Relaxed structures from a DFT study of interstitial N in ZrSiO4 (I41/amd)

They can include metastable forms and reference structures, such as a clean host or a free molecule. Learned potentials proposed many of the starting structures, and made any amorphous part.

A periodic cell (NO64Si16Zr16, charge +5), relaxed in r2SCAN with forces of up to 0.22 eV/Å left:
97
Lattice="6.6226 -6.6226 5.988 6.6226 6.6226 5.988 -6.6226 -6.6226 5.988" pbc="T T T"
N 0.9 0.24 2.377
O -1.174 -1.709 2.567
O 1.178 -1.025 2.789
O 1.226 1.201 3.042
Zr 3.478 1.642 3.725
Si -0.23 -1.591 3.84
O 3.405 -0.439 4.148
O 3.316 -2.859 4.154
O 0.085 -2.844 4.746
O -0.219 -0.364 4.849
Zr -0.011 -4.968 5.217
Si 3.341 -1.644 5.246
O -2.103 -4.942 5.636
O 2.074 1.609 5.55
O 4.595 -5.156 5.657
O -4.572 -4.992 5.696
O 2.12 -4.916 5.697
O 4.545 1.682 5.654
O 2.093 -1.636 6.311
O 4.546 -1.615 6.348
Zr 6.7 -1.586 6.604
Zr 6.551 4.769 6.579
Si 3.363 -5.088 6.692
Si -3.308 -4.989 6.721
Si 3.266 1.666 6.674
Zr -0.024 -1.644 6.762
O 0.018 -6.177 7.109
O 0.004 -3.726 7.129
O 6.434 -3.71 7.068
O 6.55 0.407 7.159
O 6.703 2.837 7.161
O 6.872 -6.331 7.324
O 3.73 -3.768 7.726
O 3.257 2.877 7.748
O -3.26 -6.236 7.773
O -3.34 -3.807 7.843
O 3.29 0.46 7.786
O 3.308 -6.187 7.86
Zr -3.137 -8.318 8.223
Zr 3.289 -8.315 8.193
Si 0.047 -4.957 8.18
Si 5.342 -3.694 8.223
Zr 3.178 -1.527 8.227
Si 6.619 1.613 8.245
O -1.156 -8.258 8.599
O 1.258 -8.245 8.61
O 1.18 -1.631 8.644
O 7.804 -1.623 8.568
O 5.392 -2.087 8.741
O -1.243 -1.621 8.655
O -1.153 -4.991 9.288
O 1.262 -4.93 9.257
O 7.83 1.603 9.323
O 5.386 1.672 9.286
O 5.385 -4.783 9.385
Si 0.057 -8.253 9.673
Si 6.718 -1.7 9.744
Si -0.037 -1.614 9.722
Zr 9.925 1.629 9.725
Zr 3.312 1.659 9.719
Zr 3.24 -5.06 9.846
O 3.332 -9.522 10.106
O 3.2 -2.903 10.114
O 9.902 -2.904 10.127
O 3.305 -0.463 10.144
O 9.885 -0.458 10.122
O 3.388 -7.101 10.167
O 0.029 -9.464 10.74
O 0.053 -7.037 10.748
O -0.037 -2.897 10.741
O 6.546 -0.459 10.74
O 6.815 -2.924 10.786
O 0.002 -0.439 10.85
Zr 0.014 -11.516 11.141
Si 3.346 -8.34 11.214
Zr 0.001 -4.993 11.202
Si 3.269 -1.704 11.224
Si 9.906 -1.673 11.186
Zr 6.538 -4.928 11.349
O 2.055 -5.04 11.672
O 4.481 -4.942 11.704
O 11.143 -1.671 12.248
O 4.545 -8.372 12.301
O 2.111 -8.319 12.259
O 4.538 -1.748 12.253
O 8.716 -1.623 12.281
O 2.072 -1.688 12.357
Zr 6.653 -1.636 12.684
Si 3.261 -4.982 12.77
O 6.622 -6.169 13.167
O 6.615 -3.731 13.152
O 3.298 -6.211 13.81
O 3.235 -3.755 13.828
Zr 3.309 -8.3 14.207
Si 6.619 -4.947 14.231
O 7.84 -4.953 15.297
O 5.398 -4.926 15.294

A periodic cell (NO64Si16Zr16, charge -3), relaxed in r2SCAN with forces of up to 0.13 eV/Å left:
97
Lattice="6.6226 -6.6226 5.988 6.6226 6.6226 5.988 -6.6226 -6.6226 5.988" pbc="T T T"
O -1.264 -1.617 2.627
O 1.188 -1.612 2.618
Si -0.036 -1.6 3.692
Zr 3.309 1.681 3.677
O 3.25 -2.846 4.132
O 3.273 -0.408 4.122
O -0.012 -2.812 4.769
O -0.031 -0.387 4.76
Zr -0.184 -4.919 5.146
Si 3.274 -1.624 5.196
N -2.205 -4.8 5.48
O 2.053 -4.971 5.616
O 4.491 -4.925 5.619
O 2.077 1.683 5.614
O 4.513 1.676 5.602
O -4.662 -4.928 5.681
O 2.057 -1.622 6.269
O 4.487 -1.618 6.266
Zr 6.591 -1.621 6.646
Si -3.347 -4.916 6.659
Si 3.265 -4.928 6.686
Zr -0.016 -1.734 6.722
Si 3.301 1.68 6.684
Zr 6.571 5.031 6.691
O -0.485 -6.056 6.819
O 6.554 -6.149 7.126
O 6.561 -3.703 7.125
O 6.622 0.475 7.102
O 6.606 2.928 7.088
O 0.061 -3.792 7.178
O 3.291 -3.696 7.747
O 3.287 0.448 7.731
O 3.356 2.911 7.724
O -3.36 -6.147 7.755
O 3.287 -6.132 7.779
O -3.359 -3.721 7.795
Si 6.616 1.702 8.149
Zr 3.191 -8.263 8.205
Zr -3.307 -8.238 8.187
Si 0.032 -5.204 8.186
Si 6.582 -4.928 8.19
Zr 3.287 -1.611 8.194
O 0.647 -6.814 8.514
O 1.248 -8.943 8.638
O -1.256 -1.647 8.624
O 1.193 -1.624 8.641
O 5.376 -1.624 8.601
O 7.823 -1.645 8.592
O -1.267 -8.33 8.654
O 7.817 -4.942 9.245
O 5.369 1.691 9.164
O 7.833 1.718 9.209
O -1.226 -5.01 9.265
O 5.363 -4.925 9.261
O 1.203 -4.673 9.317
Si 0.122 -8.124 9.578
Zr 3.246 -4.913 9.685
Si -0.038 -1.606 9.697
Si 6.604 -1.645 9.673
Zr 3.294 1.72 9.72
Zr 9.877 1.691 9.699
O 3.322 -9.418 10.083
O 3.217 -7.013 10.121
O 3.322 -2.841 10.124
O 9.887 -2.844 10.138
O 3.259 -0.42 10.091
O 9.905 -0.409 10.102
O 6.608 -2.871 10.721
O 6.636 -0.411 10.695
O -0.038 -9.389 10.765
O 0.014 -7.038 10.845
O -0.081 -2.8 10.79
O -0.061 -0.376 10.755
Zr -0.043 -11.474 11.151
Si 3.303 -8.242 11.185
Zr -0.019 -4.914 11.153
Zr 6.589 -4.928 11.192
Si 3.291 -1.614 11.185
Si 9.888 -1.61 11.193
O 4.483 -4.971 11.596
O 2.059 -4.922 11.632
O 2.058 -1.618 12.244
O 2.094 -8.275 12.265
O 4.52 -8.231 12.256
O 4.501 -1.638 12.261
O 8.663 -1.569 12.261
O 11.098 -1.6 12.265
Si 3.286 -4.939 12.687
Zr 6.6 -1.505 12.778
O 6.508 -3.77 13.033
O 6.593 -6.205 13.124
O 3.282 -3.714 13.747
O 3.284 -6.164 13.751
Zr 3.277 -8.263 14.176
Si 6.58 -4.943 14.156
O 5.347 -4.918 15.23
O 7.785 -4.98 15.25

A periodic cell (NO64Si16Zr16, charge +4, atomic moments summing to 0.9 μB), relaxed in r2SCAN:
97
Lattice="6.6226 -6.6226 5.988 6.6226 6.6226 5.988 -6.6226 -6.6226 5.988" pbc="T T T"
N 1.076 0.555 2.216
O -1.195 -1.693 2.64
O 1.234 -1.677 2.71
Si -0.023 -1.681 3.766
Zr 3.462 1.632 3.755
O 3.385 -2.906 4.209
O 3.316 -0.458 4.159
O -0.016 -2.886 4.837
O -0.027 -0.413 4.783
Zr -0.015 -4.975 5.245
Si 3.343 -1.665 5.26
O -2.106 -4.962 5.648
O 2.07 1.615 5.572
O 4.587 -5.171 5.674
O -4.581 -4.984 5.715
O 2.112 -4.928 5.713
O 4.53 1.646 5.67
O 2.1 -1.692 6.333
O 4.548 -1.591 6.362
Zr 6.71 -1.597 6.61
Si 3.354 -5.096 6.707
Si -3.307 -4.972 6.725
Si 3.259 1.66 6.694
Zr 6.617 4.793 6.732
Zr -0.023 -1.676 6.75
O 0.015 -6.193 7.135
O 6.425 -3.719 7.085
O -0.002 -3.747 7.172
O 6.567 0.383 7.188
O 6.65 2.802 7.166
O 6.719 -6.203 7.476
O 3.723 -3.765 7.721
O -3.268 -6.227 7.78
O 3.268 0.451 7.797
O 3.265 2.863 7.777
O 3.29 -6.184 7.883
O -3.316 -3.8 7.851
Zr -3.262 -8.351 8.238
Zr 3.313 -8.319 8.222
Si 0.036 -4.981 8.212
Si 5.326 -3.693 8.239
Zr 3.167 -1.537 8.239
Si 6.614 1.597 8.265
O -1.203 -8.26 8.626
O 1.24 -8.273 8.629
O 7.813 -1.653 8.595
O -1.234 -1.635 8.7
O 1.178 -1.634 8.68
O 5.395 -2.089 8.756
O 7.836 -5.186 9.043
O -1.166 -5.011 9.314
O 1.251 -4.936 9.287
O 5.38 1.635 9.304
O 7.825 1.614 9.343
O 5.348 -4.785 9.4
Si 0.022 -8.263 9.68
Zr 9.92 1.616 9.746
Zr 3.309 1.654 9.727
Si 6.725 -1.721 9.77
Si -0.031 -1.628 9.782
Zr 3.229 -5.079 9.868
O 3.331 -9.538 10.138
O 3.217 -2.916 10.114
O 3.326 -0.468 10.145
O 3.356 -7.112 10.185
O 9.923 -2.913 10.163
O 9.897 -0.471 10.159
O 0.013 -9.48 10.751
O 0.05 -7.047 10.765
O 6.805 -2.954 10.802
O -0.014 -2.898 10.807
O 6.556 -0.479 10.766
O 0.013 -0.439 10.905
Zr -0.001 -11.539 11.143
Si 3.354 -8.347 11.233
Zr -0.009 -4.982 11.232
Si 3.293 -1.712 11.218
Si 9.935 -1.684 11.233
Zr 6.547 -4.989 11.321
O 2.056 -5.043 11.7
O 4.488 -5.004 11.717
O 2.119 -8.344 12.28
O 4.545 -8.331 12.328
O 4.537 -1.761 12.267
O 2.087 -1.677 12.32
O 11.165 -1.671 12.301
O 8.723 -1.645 12.308
Zr 6.636 -1.666 12.719
Si 3.27 -5.014 12.786
O 6.615 -6.201 13.156
O 6.607 -3.766 13.153
O 3.282 -6.233 13.837
O 3.263 -3.789 13.84
Zr 3.325 -8.308 14.244
Si 6.613 -4.981 14.226
O 5.398 -4.973 15.3
O 7.833 -4.984 15.298

A periodic cell (NO64Si16Zr16, charge +4, atomic moments summing to 0.9 μB), relaxed in r2SCAN:
97
Lattice="6.6226 -6.6226 5.988 6.6226 6.6226 5.988 -6.6226 -6.6226 5.988" pbc="T T T"
N 1.101 0.58 2.275
O -1.167 -1.651 2.628
O 1.26 -1.7 2.699
Zr 3.485 1.661 3.747
Si 0.006 -1.661 3.754
O 3.332 -0.431 4.147
O 3.417 -2.881 4.2
O -0.005 -2.862 4.831
O 0.017 -0.386 4.764
Zr 0.008 -4.952 5.234
Si 3.367 -1.638 5.249
O -2.081 -4.951 5.642
O 2.095 1.643 5.562
O 4.61 -5.15 5.666
O -4.554 -4.941 5.696
O 2.135 -4.9 5.701
O 4.553 1.669 5.66
O 2.124 -1.67 6.322
O 4.572 -1.561 6.353
Zr 6.735 -1.573 6.599
Si 3.377 -5.07 6.697
Si -3.286 -4.944 6.713
Zr 0.002 -1.654 6.74
Si 3.283 1.686 6.685
Zr 6.646 4.816 6.724
O 0.041 -6.169 7.124
O 6.44 -3.693 7.067
O 0.021 -3.724 7.163
O 6.592 0.404 7.18
O 6.666 2.822 7.154
O 6.842 -6.18 7.424
O 3.745 -3.74 7.711
O -3.29 -6.201 7.769
O -3.274 -3.772 7.839
O 3.29 0.477 7.787
O 3.291 2.889 7.767
O 3.309 -6.158 7.872
Zr -3.239 -8.328 8.229
Zr 3.341 -8.292 8.211
Si 0.059 -4.958 8.202
Si 5.349 -3.671 8.228
Zr 3.192 -1.511 8.228
Si 6.636 1.62 8.255
O -1.179 -8.23 8.615
O 1.266 -8.249 8.618
O 7.839 -1.635 8.585
O 5.42 -2.067 8.746
O -1.208 -1.609 8.69
O 1.204 -1.612 8.67
O 7.858 -5.064 8.992
O -1.146 -4.994 9.302
O 1.273 -4.911 9.279
O 7.849 1.641 9.332
O 5.403 1.658 9.296
O 5.375 -4.769 9.382
Si 0.047 -8.237 9.669
Zr 9.944 1.642 9.736
Zr 3.332 1.679 9.717
Si 6.751 -1.699 9.76
Si -0.005 -1.603 9.773
Zr 3.252 -5.054 9.857
O 3.365 -9.512 10.127
O 3.247 -2.892 10.104
O 3.348 -0.444 10.134
O 9.923 -0.445 10.148
O 3.377 -7.086 10.175
O 9.95 -2.887 10.154
O 0.037 -9.455 10.738
O 0.077 -7.023 10.755
O 0.009 -2.875 10.797
O 6.826 -2.931 10.793
O 6.584 -0.456 10.754
O 0.04 -0.415 10.896
Zr 0.022 -11.514 11.134
Si 3.38 -8.321 11.222
Zr 0.015 -4.958 11.223
Si 3.32 -1.687 11.208
Si 9.962 -1.657 11.223
Zr 6.572 -4.966 11.312
O 2.08 -5.016 11.69
O 4.513 -4.98 11.704
O 2.145 -8.323 12.27
O 4.571 -8.297 12.317
O 2.113 -1.66 12.308
O 4.562 -1.729 12.259
O 8.749 -1.619 12.296
O 11.192 -1.645 12.292
Zr 6.662 -1.642 12.709
Si 3.296 -4.989 12.775
O 6.64 -6.178 13.145
O 6.629 -3.742 13.144
O 3.306 -6.207 13.826
O 3.293 -3.765 13.829
Zr 3.352 -8.28 14.233
Si 6.636 -4.957 14.217
O 5.422 -4.951 15.29
O 7.857 -4.96 15.287

A periodic cell (NO64Si16Zr16, charge +2, atomic moments summing to 0.8 μB), relaxed in r2SCAN with forces of up to 0.26 eV/Å left:
97
Lattice="6.6226 -6.6226 5.988 6.6226 6.6226 5.988 -6.6226 -6.6226 5.988" pbc="T T T"
O 1.183 -1.643 2.617
O -1.289 -1.916 2.657
Si -0.061 -1.542 3.679
Zr 3.422 1.566 3.869
O 3.268 -2.887 4.123
O 3.263 -0.467 4.18
O 0.009 -2.812 4.78
O 0.009 -0.434 4.891
Zr 0.013 -4.895 5.204
Si 3.263 -1.704 5.222
O 2.093 -4.963 5.645
O 4.521 -4.929 5.636
O -4.584 -5.176 5.665
O -2.111 -4.906 5.686
O 2.128 1.614 5.695
O 4.571 1.602 5.698
O 2.089 -1.7 6.33
O 4.505 -1.699 6.26
Zr 6.534 -1.574 6.587
Si -3.35 -5.073 6.685
Si 3.314 -4.99 6.721
Zr 0.024 -1.65 6.701
Zr 6.585 4.89 6.724
Si 3.335 1.614 6.77
O -0.012 -6.173 7.115
O 0.017 -3.731 7.14
O 6.837 -3.679 7.071
O 6.641 2.824 7.108
O 6.685 0.405 7.175
O 6.257 -6.252 7.27
O -3.72 -3.727 7.674
O 3.296 -6.23 7.768
O 3.331 -3.783 7.81
O 3.339 0.392 7.82
O 3.295 2.833 7.827
O -3.266 -6.15 7.87
Zr -3.353 -8.293 8.198
Zr 3.291 -8.329 8.205
Si 0.018 -4.964 8.194
Si 7.926 -3.662 8.225
Zr 3.3 -1.688 8.234
Si 6.625 1.648 8.228
O -1.258 -8.263 8.62
O 1.196 -8.259 8.611
N 6.157 -6.235 8.616
O -1.185 -1.627 8.646
O 5.433 -1.625 8.569
O 7.85 -2.054 8.74
O 1.24 -1.627 8.676
O 5.486 -5.192 9.168
O 1.229 -4.991 9.28
O -1.21 -4.91 9.267
O 5.404 1.651 9.298
O 7.852 1.675 9.285
O 7.973 -4.716 9.406
Si -0.029 -8.271 9.666
Zr 3.316 -5.012 9.677
Si 0.027 -1.622 9.743
Zr 3.298 1.63 9.718
Zr 9.93 1.68 9.721
Si 6.515 -1.677 9.752
O 3.343 -7.096 10.126
O 3.343 -2.905 10.137
O 10.029 -2.894 10.07
O 3.346 -0.463 10.135
O 9.905 -0.453 10.121
O 3.188 -9.542 10.2
O -0.026 -9.482 10.747
O -0.049 -7.039 10.741
O 6.671 -0.427 10.734
O 0.008 -2.875 10.775
O 6.44 -2.9 10.792
O -0.035 -0.425 10.845
Zr -0.038 -11.577 11.221
Si 3.268 -8.292 11.227
Zr 6.649 -4.974 11.246
Zr 0.055 -4.946 11.199
Si 3.304 -1.678 11.208
Si 9.923 -1.703 11.183
O 2.115 -4.988 11.614
O 4.553 -4.976 11.59
O 8.68 -1.742 12.224
O 4.503 -8.323 12.307
O 2.067 -8.174 12.329
O 2.073 -1.659 12.27
O 11.122 -1.713 12.272
O 4.51 -1.624 12.292
Si 3.343 -4.941 12.673
Zr 6.601 -1.644 12.706
O 6.626 -3.745 13.137
O 6.617 -6.18 13.155
O 3.338 -6.15 13.775
O 3.326 -3.736 13.751
Zr 3.453 -8.138 14.2
Si 6.621 -4.957 14.221
O 5.394 -4.961 15.288
O 7.828 -4.973 15.306
